DFT results

Formula, Space group, System, Functional, Remark, Bulk modulus K [GPa], observed
MgCdAsCl, "P-6m2, hexagonal", -, PW91, -, 44, -
YGaSb2 (yttrium gallium antimonide), "C222_1, orthorhombic", -, PET-OMat-S (machine-learned potential), -, 57, -
CdAlS2F, "P4/mmm, tetragonal", with the lattice vectors of PbAlS2F, DFT-PBEsol, -, 72, -
dibarium titanate (Ba2TiO4), "I4/mmm, tetragonal", with the lattice vectors of Ba2HfO4, PET-MAD-S 1.6 (machine-learned potential), -, 64, -
intermetallic CoCuAl, "F-43m, cubic", -, PET-OMat-S (machine-learned potential), -, 120, -
ZrTi2MoN4 (zirconium titanium molybdenum nitride), "R3m, rhombohedral", -, PET-MAD-S 1.6 (machine-learned potential), -, 244, -
ordered InP0.25Sb0.75, "Cm, monoclinic", -, PET-OMAD-S (machine-learned potential), -, 46, -
intermetallic Pd3Au3Sn2, "Pmm2, orthorhombic", -, SevenNet-l3i5 (machine-learned potential), -, 114, -
Pt, Fm-3m, -, DFT (LDA), -, 308, bulk modulus 277 GPa (equation of state from compression to 100 GPa)
cubic boron monophosphide, -, -, PBEsol+D3, -, 163, bulk modulus 170 GPa (zincblende)
CdHgSSe, "P3m1, trigonal", -, vdW-DF-cx, -, 63, -
Hf4Ti2SiGeO16, "P-4m2, tetragonal", -, PET-OMat-S (machine-learned potential), -, 203, -
MoZrN2 (molybdenum zirconium nitride), "P-6m2, hexagonal", -, MACE-MPA-0 (machine-learned potential), doubtful: it relaxed to a cell whose proportions differ from the given one's by over 8%, 222, -
RhAuGe2 (rhodium gold germanide), "Pmn2_1, orthorhombic", -, PET-OMAD-S (machine-learned potential), -, 142, -
alpha-elemental iron, -, -, DFT (LDA), -, 258, "bulk modulus 172 GPa (α, 293 K)"
Sc5GaN6, C2/m, -, SevenNet-0+D3(BJ) (machine-learned potential), -, 220, -
intermetallic Ta6PtAl, "Pm-3, cubic", -, PET-OMat-S (machine-learned potential), -, 184, -
Mg2PBr, P-6m2, -, DFT-PBEsol, -, 47, -
InBiNi2O6 (indium bismuth nickel oxide), "R3, rhombohedral", -, CHGNet 0.3.0 (machine-learned potential), -, 91, -
ordered CdS0.5Se0.5, "R-3m, rhombohedral", -, DFT-PBE, -, 66, -
Li2MgSiGe2, R3m, -, PET-OMat-S (machine-learned potential), -, 45, -
HfMoC (hafnium molybdenum carbide), "Pnma, orthorhombic", -, MACE-MPA-0 (machine-learned potential), -, 186, -
zirconium orthogermanate (ZrGeO4), "I-4m2, tetragonal", -, DFT-PBE, -, 166, ZrGeO4 (I41/a): bulk modulus 238 GPa (high-pressure angle-dispersive powder X-ray diffraction)
cadmium(II) selenide (CdSe), "P3_221, trigonal", with the lattice vectors of HgSe, PET-OMAD-S+D3(BJ) (machine-learned potential), -, 34, unstrained CdSe (P63mc): bulk modulus 53 GPa
Al3As2Sb, "I-4m2, tetragonal", -, DFT-PBE, -, 59, -
L12 yttrium trialuminide, -, -, SevenNet-0 (machine-learned potential), -, 77, -
3C-carborundum, "F-43m, cubic", -, RPBE, -, 211, bulk modulus 224 GPa (β (cubic))
AlB3P4, "P-43m, cubic", -, GFN1-xTB (tight binding), -, 124, -
B2 FeCo, -, -, DFT-PBEsol, -, 215, bulk modulus 188 GPa (300 K)
Ti2N2O, "Cmc2_1, orthorhombic", -, MACE-MPA-0 (machine-learned potential), -, 69, -
B2 iron monoaluminide, -, -, DFT-PBE, -, 177, bulk modulus 152 GPa (B2)
B1 yttrium monosulphide, -, -, PET-OMAD-S (machine-learned potential), -, 96, bulk modulus 93 GPa